{"formula": "B2 CoFe", "sg": "Pm-3m", "xc": "EAM (force field)", "Voigt–Reuss–Hill shear modulus [GPa]": 68.39, "Hill-averaged Young's modulus [GPa]": 183.0, "elastic stiffness constant C11 [GPa]": 221.9, "elastic stiffness constant C12 [GPa]": 170.9, "elastic stiffness constant C44 [GPa]": 129.1}
{"formula": "Ti", "sg": "Im-3m", "xc": "GGA-PBE", "DOS within ~0.2 eV of EF [states/eV per atom]": 2.145, "average band velocity magnitude at EF [10⁵ m/s]": 3.053}
{"formula": "Ge3 Mn1 Se3 Te1", "sg": "P4/mmm", "xc": "MACE-MPA-0 (machine-learned potential)", "remark": "not the ground state; without LO-TO splitting", "highest Γ-point phonon frequency [cm^-1]": 168}
{"formula": "NaGaSi2O6 clinopyroxene", "case": "+2.25% uniaxial strain along [100]", "xc": "PET-OMAD-S (machine-learned potential)", "V/N [Å³/atom]": 10.7, "experiment": "unstrained NaGaSi2O6 (C2/c): volume = 10.40 Å³/atom (110 K, diffraction)"}
{"formula": "NbP", "sg": "P-6m2", "xc": "LDA+SOC", "DOS within ~0.2 eV of EF [states/eV per atom]": 0.265, "average band velocity magnitude at EF [10⁵ m/s]": 3.027}
{"formula": "Mg2 O6 Si1 Ti1", "sg": "R3", "case": "-3.6% uniaxial strain along [0001]", "xc": "GGA-PBEsol", "V/N [Å³/atom]": 9.3}
{"formula": "fct FePt", "xc": "EAM (force field)", "lowest zone-center optical phonon frequency (negative if imaginary) [cm^-1]": 160.7}
{"formula": "Mo1 Se4 Sn1", "case": "ultrathin sheet", "xc": "GGA-PBE", "⟨dNN⟩ [Å]": 2.594, "geometric thickness (center to center of the outermost atoms) [Å]": 3.360, "a-axis lattice constant [Å]": 3.447, "unit cell dimension b [Å]": 6.691, "⟨dNN⟩ (Se site, 3-fold coordination) [Å]": 2.698}
{"formula": "Mn3 Ni1 W1 Zr9", "sg": "P63/mmc", "xc": "GGA-PBE", "ΔHf [eV per atom]": -0.11}
{"formula": "In5GaAs2P4", "sg": "P1", "case": "-3% uniaxial strain along [010], other dimensions held", "xc": "GGA-PBEsol", "electron band mass [m0]": 0.05}
{"formula": "ordered Hf0.5Ti0.5N", "sg": "P4/mmm", "case": "+2.4% shear strain between [100] and [001]", "xc": "vdW-DF", "calculated band gap [eV]": 0.00}
{"formula": "C2 Nb1 V1", "sg": "P4/mmm", "xc": "r²SCAN", "remark": "doubtful: it includes the strain energy of another functional's geometry", "ΔHf [eV per atom]": -0.56}
{"formula": "Ga2AlP2As", "sg": "P3m1", "xc": "WC", "electron band mass [m0]": 0.10}
{"formula": "Fe5Co4Pt2Ni3", "sg": "P4mm", "xc": "SevenNet-l3i5 (machine-learned potential)", "remark": "doubtful: it relaxed to a cell whose proportions differ from the given one's by over 8%", "Voigt–Reuss–Hill shear modulus [GPa]": 69.66, "Hill-averaged Young's modulus [GPa]": 182.5, "elastic stiffness constant C11 [GPa]": 215.9, "elastic stiffness constant C12 [GPa]": 98.40, "elastic stiffness constant C13 [GPa]": 157.8, "elastic stiffness constant C33 [GPa]": 212.2}
{"formula": "GaLuO3", "sg": "Imm2", "xc": "GGA-PBEsol", "remark": "doubtful", "orientationally averaged effective hole mass (harmonic average) [m0]": 1.477}
{"formula": "In1 Se1", "case": "ultrathin sheet, +4.8% biaxial strain in its plane", "xc": "GGA-PBE", "⟨dNN⟩ [Å]": 2.726, "geometric thickness (center to center of the outermost atoms) [Å]": 5.173, "shortest Se–neighbor distance in the first coordination shell [Å]": 2.726, "maximum distance from Se to its first-shell neighbors [Å]": 2.726}